L12 Fe3Ge, -2% uniaxial strain along [001]; WC; mean density of states in a window of roughly ±0.2 eV centred on EF: 0.778 states/eV per atom; avg. Fermi velocity vF: 2.308 10⁵ m/s; degree of spin polarisation around EF: -60.39 %; maximum atom-resolved spin moment: 2.179 μ_B [measured: unstrained Fe3Ge (Pm-3m): ordered moment = 2.2 μB (for Fe, magnetization and Mossbauer spectroscopy)]
Zr4Au [C2/m]; r2SCAN; mean density of states in a window of roughly ±0.2 eV centred on EF: 1.049 states/eV per atom
Ba5Hg [C2/m]; SOGGA; mean density of states in a window of roughly ±0.2 eV centred on EF: 1.206 states/eV per atom
Ta2NbMo5 [I4/mmm]; MS-PBEl; mean density of states in a window of roughly ±0.2 eV centred on EF: 0.523 states/eV per atom
Mg3RuPd2Pb3 [P-62m]; PBEsol; mean density of states in a window of roughly ±0.2 eV centred on EF: 0.477 states/eV per atom
Al2Ti5W [P-4m2]; HSE06; mean density of states in a window of roughly ±0.2 eV centred on EF: 0.662 states/eV per atom; degree of spin polarisation around EF: 41.65 %; maximum atom-resolved spin moment: 0.869 μ_B
Hf4MnRh3 [P4/mmm], +2.4% uniaxial strain along [110]; PBEsol; mean density of states in a window of roughly ±0.2 eV centred on EF: 0.630 states/eV per atom; E(ε) − E(0): 3.020 meV per atom; uniaxial stress (tension positive): 2.698 GPa
B1 CTa, -0.8% biaxial strain in the (001) plane; PBEsol; mean density of states in a window of roughly ±0.2 eV centred on EF: 0.301 states/eV per atom; avg. Fermi velocity vF: 9.871 10⁵ m/s; E(ε) − E(0): 4.109 meV per atom; avg. in-plane stress (+ = tension): -7.576 GPa
RuGe [C2/m], -2% uniaxial strain along [001]; optPBE-vdW; mean density of states in a window of roughly ±0.2 eV centred on EF: 0.674 states/eV per atom
PtSSe3Ta [P3m1]; LDA; mean density of states in a window of roughly ±0.2 eV centred on EF: 0.408 states/eV per atom
CuOPTh [P4/nmm], +2% biaxial strain in the (110) plane; WC; mean density of states in a window of roughly ±0.2 eV centred on EF: 0.055 states/eV per atom
MoNi3Si5 [P3m1]; OFR2; mean density of states in a window of roughly ±0.2 eV centred on EF: 0.374 states/eV per atom
Y3IrAl3SnGe [P-6]; r2SCAN; mean density of states in a window of roughly ±0.2 eV centred on EF: 0.247 states/eV per atom
CoGdPb5 [P4/mmm]; PBEsol; mean density of states in a window of roughly ±0.2 eV centred on EF: 0.685 states/eV per atom; degree of spin polarisation around EF: -25.32 %; maximum atom-resolved spin moment: 6.925 μ_B
BLi [P6_3/mmc]; LDA; mean density of states in a window of roughly ±0.2 eV centred on EF: 0.158 states/eV per atom
V2ReS6 [Cm], -1.5% uniaxial strain along [010]; HSE06+D3(BJ); mean density of states in a window of roughly ±0.2 eV centred on EF: 0.320 states/eV per atom
As2CuSrZn [I-4m2]; LDA; mean density of states in a window of roughly ±0.2 eV centred on EF: 0.353 states/eV per atom
AlPd [Cmcm], on the lattice of AuAl; r2SCAN; mean density of states in a window of roughly ±0.2 eV centred on EF: 0.390 states/eV per atom; avg. Fermi velocity vF: 8.268 10⁵ m/s
Ga3Li [Cmmm]; PBEsol; mean density of states in a window of roughly ±0.2 eV centred on EF: 0.336 states/eV per atom; avg. Fermi velocity vF: 11.62 10⁵ m/s
CoNiSi2 [P2_1], +1.8% shear strain between [010] and [001]; r2SCAN; mean density of states in a window of roughly ±0.2 eV centred on EF: 0.389 states/eV per atom; E(ε) − E(0): 1.163 meV per atom; τ_shear: 1.908 GPa
HfTiAg [P4/nmm]; r2SCAN; mean density of states in a window of roughly ±0.2 eV centred on EF: 0.963 states/eV per atom; energy relative to the I4mm phase: 84.41 meV per atom
FeNi6Pd [P-6m2]; PBEsol; mean density of states in a window of roughly ±0.2 eV centred on EF: 1.365 states/eV per atom; degree of spin polarisation around EF: -75.15 %; maximum atom-resolved spin moment: 2.895 μ_B
Y4HfRh5 [P4/mmm]; r2SCAN; mean density of states in a window of roughly ±0.2 eV centred on EF: 0.466 states/eV per atom
InSc2Ni [P4/mmm]; r2SCAN; mean density of states in a window of roughly ±0.2 eV centred on EF: 0.531 states/eV per atom; avg. Fermi velocity vF: 4.960 10⁵ m/s